First-principles data

Q: What does HSE06 hybrid DFT give for Ga3BP4 (space group #38)?
A: The computed smallest direct gap is 1.571 eV.

Task: estimate the PBEsol+D3 result for Mg2CuAlSe4 (space group #121).
Answer: computed smallest direct gap 1.593 eV

In experiments on unstrained HfO2 (phase not stated), the smallest direct gap is 5.9 eV.
Q: What does r2SCAN meta-GGA give for polar orthorhombic HfO2 (space group #29) (under +3.6% shear between [100] and [010])?
A: The computed smallest direct gap is 5.148 eV.

Q: What does AK13 give for CsCuCdSe2 (space group Cmme)?
A: The computed smallest direct gap is 3.197 eV.

Q: What does RS-DDH give for tetragonal scheelite BiVO4 (space group I41/a)?
A: The computed smallest direct gap is 3.443 eV.

Q: What does HSE06 hybrid DFT give for Li4CaN2 (space group #141)?
A: The computed smallest direct gap is 2.492 eV.

Experimentally, unstrained KTaO3 (Pm-3m) has a smallest direct gap of 4.35 eV (single crystal, spectroscopic ellipsometry).
Task: estimate the GLLB-SC result for perovskite KTaO3 (-2% axial strain in the [111] direction).
Answer: computed smallest direct gap 4.881 eV

Task: estimate the r²SCAN+D3(BJ) result for ScBiSb2Se2Te4 (space group Pm) (+1.5% biaxial strain in the (010) plane).
Answer: computed smallest direct gap 1.046 eV

Task: estimate the HSE06 hybrid DFT result for Al4As3Bi (space group #215) (same cell size and shape as Ga4As3Bi).
Answer: computed smallest direct gap 1.001 eV

Task: estimate the r2SCAN meta-GGA result for LaGaSe2 (space group P21).
Answer: computed smallest direct gap 1.112 eV

Task: estimate the r2SCAN meta-GGA result for Li4Sr3SnPbN6 (space group #8) (same cell size and shape as Li4Sr3SnGeN6).
Answer: computed smallest direct gap 1.639 eV

Q: What does CAM-B3LYP give for InGaSSe (space group #156) ((0001) plane strained biaxially by -0.75%)?
A: The computed smallest direct gap is 4.040 eV.

Experiment gives GeSe2 (P21/c) a band gap of 2.5 eV (crystalline).
Task: estimate the r²SCAN50+SOC result for GeSe2 (space group #92).
Answer: computed smallest direct gap 4.968 eV

Task: estimate the HISS result for InAl3As2Sb2 (space group #160).
Answer: computed smallest direct gap 1.506 eV

Q: What does HSE06 hybrid DFT give for RbNaZn2P2 (space group #164)?
A: The computed smallest direct gap is 1.609 eV.

Task: estimate the HSE03 result for Zn3CdO2S2 (space group #5).
Answer: computed smallest direct gap 1.917 eV

Q: What does CAM-B3LYP give for GeSb2Te4 (space group #160) (+3% axial strain in the [11-20] direction)?
A: The computed smallest direct gap is 2.029 eV.

Q: What does HISS give for MgGaAlSe2Te2 (space group #5)?
A: The computed smallest direct gap is 2.797 eV.

Task: estimate the HSE06 hybrid DFT result for Rb2ZrF6 (space group #225).
Answer: computed smallest direct gap 9.191 eV

Task: estimate the HSEsol+SOC result for CdZn4S4Te (space group #160).
Answer: computed smallest direct gap 0.668 eV

When unstrained BaF2 (fluorite, Fm-3m) is measured, the smallest direct gap is 11.0 eV (single crystal, Γ15-Γ1 interband transition, above exciton peak, reflection spectra).
Task: estimate the PBE0 result for cubic BaF2 (space group Fm-3m) (-2% biaxial strain in the (001) plane).
Answer: computed smallest direct gap 9.828 eV

Q: What does GW (G0W0@r²SCAN) give for Ca2In3GaTe8 (space group #6) ((010) plane strained biaxially by +2.4%)?
A: The computed smallest direct gap is 1.975 eV.

Task: estimate the HSE06 hybrid DFT result for Sn2GeSi (space group #5) (ε = +2.4% along [100], all other strain components zero) (remark: doubtful).
Answer: computed smallest direct gap 0.380 eV

Q: What does r²SCAN+D3(BJ) give for Na4BeAs2 (space group R-3m)?
A: The computed smallest direct gap is 1.258 eV.

Task: estimate the evGW@r²SCAN result for Rb3AuC4N4 (space group #161).
Answer: computed smallest direct gap 7.574 eV

In the lab, Ba2In2O5 (Ima2) shows an optical gap of 2.94 eV (at an unstated temperature, by diffuse reflectance spectroscopy, on a polycrystal).
Q: What does SCAN+rVV10 give for Ba2In2O5 (space group #123)?
A: The computed smallest direct gap is 1.306 eV.

Q: What does GAM give for CsI2 (space group #12) (under +6.75% shear between [010] and [100])?
A: The computed smallest direct gap is 1.673 eV.

Q: What does r²SCANh give for SrIn2P2 (space group R-3m)?
A: The computed smallest direct gap is 1.016 eV.

Task: estimate the DFT (PBEsol) result for Cu2SiS2Te (space group Imm2) (at 4 GPa).
Answer: computed smallest direct gap 0.974 eV

Q: What does DFT (PBEsol) give for Mg3HgS3Te (space group #25)?
A: The computed smallest direct gap is 0.913 eV.

Q: What does HSE12s give for HgO (space group P3221) (+3% biaxial strain in the (11-20) plane)?
A: The computed smallest direct gap is 2.950 eV.

Task: estimate the GW (G0W0@PBEsol) result for orthorhombic AgAlO2.
Answer: computed smallest direct gap 2.483 eV